First-principles data

We ran PBEsol on BaTl<sub>2</sub>MoWO<sub>8</sub> (space group R3m) and found that its calculated smallest direct gap is 3.671 eV. We ran HSE06+D3(BJ) on C<sub>8</sub>H<sub>12</sub>N<sub>4</sub> (space group P-1) (0.5 GPa) and found that its calculated smallest direct gap is 4.909 eV. When GaAl<sub>2</sub>P<sub>3</sub> (space group P3m1) is calculated with GW (G0W0 from PBE), the calculated smallest direct gap is 2.939 eV. When Pb<sub>4</sub>HgS<sub>5</sub> (space group R-3m) is calculated with HSE06, the calculated smallest direct gap is 1.048 eV. When In<sub>2</sub>Ga<sub>2</sub>BN<sub>5</sub> (space group R3m) is calculated with HSE06, the calculated smallest direct gap is 1.264 eV. We ran HSE06+D3 on hafnium trisulphide (space group P2<sub>1</sub>/m) and found that its calculated smallest direct gap is 1.985 eV. In experiments on HfS3 (monoclinic ZrSe3-type, P21/m), the smallest direct gap is 2.3 eV (nanostructure, UV-vis-NIR absorption). We ran HSE06@PBE on Y3Lu3Ta2O14 (space group C2) (+1.2% shear strain between [010] and [001]) and found that its calculated smallest direct gap is 5.716 eV. When ecandrewsite (zinc metatitanate) (+1% axial strain along [0001] at fixed cross-section) is calculated with LDA, the calculated smallest direct gap is 3.047 eV. In the lab, unstrained ZnTiO3 (R-3) shows a band gap of 3.1 eV. When BeZn<sub>3</sub>Te<sub>4</sub> (space group P-4m2) is calculated with HSE06, the calculated smallest direct gap is 2.623 eV. When Cs2ScBr5 (space group P4/mmm) (on the lattice of Cs2ScCl5) is calculated with r2SCAN, the calculated smallest direct gap is 3.044 eV. When strontium titanium oxide (space group Amm2) is calculated with DD-r2SCANH, the calculated smallest direct gap is 4.136 eV. Measurements on SrTiO3 (cubic perovskite) find a smallest direct gap of 3.75 eV (Γ-Γ). When In2Ge2O5 (space group P-3m1) is calculated with SCAN0, the calculated smallest direct gap is 2.017 eV and the median energy of the optical transitions is 6.400 eV. We ran DD-PBE0 on C<sub>4</sub>Cl<sub>3</sub>CoO<sub>4</sub>Si (space group R3) (-1.5% uniaxial strain parallel to [11-20]) and found that its calculated smallest direct gap is 7.446 eV. We ran B1WC on ordered Hg<sub>0.2</sub>Mg<sub>0.4</sub>Zn<sub>0.4</sub>S<sub>0.2</sub>Te<sub>0.8</sub> (space group P1) (fixed HgZn<sub>2</sub>Cd<sub>2</sub>STe<sub>4</sub> cell) and found that its calculated smallest direct gap is 1.784 eV. We ran rev-vdW-DF2 on TiSnPtS<sub>6</sub> (space group P3m1) (fixed NbSnPtS<sub>6</sub> cell) and found that its calculated smallest direct gap is 0.437 eV. We ran LDA on AgF<sub>2</sub>H (space group R-3m) and found that its calculated smallest direct gap is 1.227 eV. We ran PBEsol on BaBe2ZnB2O6F2 (space group P-3) (at 8 GPa) and found that its calculated smallest direct gap is 5.874 eV. When In4AlP3Sb2 (space group Imm2) is calculated with HSE06, the calculated smallest direct gap is 0.698 eV. When C<sub>6</sub>H<sub>12</sub>S<sub>2</sub> (space group P-1) is calculated with HSE06+D3, the calculated smallest direct gap is 3.438 eV. We ran HSE06+D3(BJ) on C<sub>6</sub>H<sub>2</sub>Cl<sub>2</sub>Te<sub>4</sub> (space group P2<sub>1</sub>/c) (remark: doubtful) and found that its calculated smallest direct gap is 0.813 eV. We ran M06-2X on Ga2AlPSe3 (space group Cm) and found that its calculated smallest direct gap is 4.394 eV. We ran HSE06 on TlNbOBr<sub>4</sub> (space group C2) ((010)-plane biaxial strain: +1.6%) and found that its calculated smallest direct gap is 2.181 eV. When Mg<sub>2</sub>CdS<sub>2</sub>Te (space group Cmc2<sub>1</sub>) is calculated with CAM-B3LYP, the calculated smallest direct gap is 5.852 eV. When MgCd<sub>3</sub>Zn<sub>2</sub>S<sub>6</sub> (space group P3m1) is calculated with HSE06, the calculated smallest direct gap is 2.511 eV and the hole mass (harmonic mean over directions) is 0.578 m_e.